compound & symmetry & case & experiment & method & remark & result \\
\hline
Ca$_{2}$MnO$_{3}$ & Immm, No. 71 & on the lattice of Ca2CuO3 & - & LDA & - & density of electronic states g(E) within roughly 0.2 eV on either side of the Fermi level 0.152 states/eV per atom; spin polarisation in the vicinity of the Fermi level -8.08 %; maximum site-projected spin moment 3.118 μB \\
KRbCdFCl$_{3}$ & Imm2, No. 44 & - & - & r²SCAN+D3(BJ) & - & average electron effective mass 0.48 mₑ \\
Cd2Zn4S3Se3 & P3m1 & - & - & r2SCAN & without LO-TO splitting & ω$_{max}$(Γ) 324 cm⁻¹ \\
ScCd$_{3}$AlO$_{6}$ & R3m, No. 160 & at 4 GPa & - & r2SCAN & - & frequency of the lowest Γ-point optical mode (negative values denote imaginary frequencies) 10.94 cm⁻¹ \\
InB$_{4}$P$_{2}$Sb$_{3}$ & R3m, No. 160 & at 4 GPa & - & PBEsol & - & frequency of the lowest Γ-point optical mode (negative values denote imaginary frequencies) 43.84 cm⁻¹ \\
Hg$_{4}$ZnS$_{4}$Se & R3m, No. 160 & - & - & Stillinger-Weber (force field) & - & frequency of the lowest Γ-point optical mode (negative values denote imaginary frequencies) 32.43 cm⁻¹ \\
Sr & Fm-3m & - & bulk modulus 12 GPa & PBEsol & - & B$_{0}$ 13 GPa \\
ordered SnS$_{0.4}$Se$_{0.6}$ & Immm, No. 71 & - & - & r2SCAN & - & maximum zone-centre vibrational frequency of the computational cell 186.3 cm⁻¹ \\
AgCuSn & Imm2 & - & - & WC & - & theoretical E$_{g}$ 0.00 eV \\
LuScZnIn & I4/mmm, No. 139 & -3% biaxial strain in the (110) plane & - & r2SCAN & - & (110) out-of-plane strain 4.148 % \\
InTlAl$_{3}$Sb$_{5}$ & Imm2, No. 44 & - & - & PET-OMat-S (machine-learned potential) & without LO-TO splitting & ω$_{max}$(Γ) 310 cm⁻¹ \\
CdZn2Te3 & Cc & - & - & DD-RSH-CAM & - & theoretical E$_{g}$ 2.27 eV \\
Sn2Si3Ge5 & R3m & +2.25% shear strain between [0001] and [1-100] & - & HSE06 & - & theoretical smallest direct gap 0.378 eV; strain energy E$_{s}$ 1.730 meV per atom; shear stress component 1.007 GPa \\
InAlMo$_{2}$O$_{8}$ & P-3m1, No. 164 & - & - & LDA & doubtful & average electron effective mass 2.18 mₑ \\
H4SnP2F2 & C2/m & -3% biaxial strain in the (001) plane, other dimensions held & - & PET-OMAD-S+D3(BJ) (machine-learned potential) & - & frequency of the lowest Γ-point optical mode (negative values denote imaginary frequencies) 38.48 cm⁻¹ \\
LaOBr (lanthanum oxybromide) & P4/nmm, No. 129 & - & optical gap 5.35 eV (powder, diffuse reflectance edge) & WC & - & theoretical smallest direct gap 3.675 eV \\
Zn$_{2}$Pb$_{2}$SnS$_{5}$ & R3m, No. 160 & - & - & PBEsol & - & theoretical E$_{g}$ 0.00 eV \\
Bi$_{3}$O$_{4}$Br & P4/mmm, No. 123 & - & - & PBEsol+D3 & - & B$_{0}$ 74 GPa \\
BaMgPd2 & R-3m & - & - & r2SCAN & without LO-TO splitting & ω$_{max}$(Γ) 270 cm⁻¹ \\
InGa2AlAs4 & Pmm2 & +0.8% biaxial strain in the (001) plane & - & r²SCAN+D3(BJ) & - & theoretical E$_{g}$ 1.01 eV \\
CsRb$_{3}$K$_{2}$Tl$_{2}$Te$_{4}$ & Pm, No. 6 & - & - & PBE0-1/3 & - & frequency of the lowest Γ-point optical mode (negative values denote imaginary frequencies) 13.06 cm⁻¹ \\
AuCu$_{2}$Zn & Pmmm, No. 47 & - & - & r2SCAN & - & mean Fermi speed 10.26 10⁵ m/s; isotropically averaged Drude plasma energy 8.312 eV; direction-averaged resistivity scaling figure of merit (ρ$_{0λ}$) 8.334 10⁻¹⁶ Ω m² \\
Y$_{2}$NiAg & Amm2, No. 38 & on the lattice of Y2PtAg & - & PBEsol & without LO-TO splitting & ω$_{max}$(Γ) 175 cm⁻¹ \\
Mg2Y & I4/mmm & - & Mg2Y (P63/mmc): formation enthalpy -36.01 kJ/mol (calorimetry) & PET-OMAD-S (machine-learned potential) & doubtful: it relaxed to a cell whose proportions differ from the given one's by over 8% & enthalpy of formation -0.05 eV/atom \\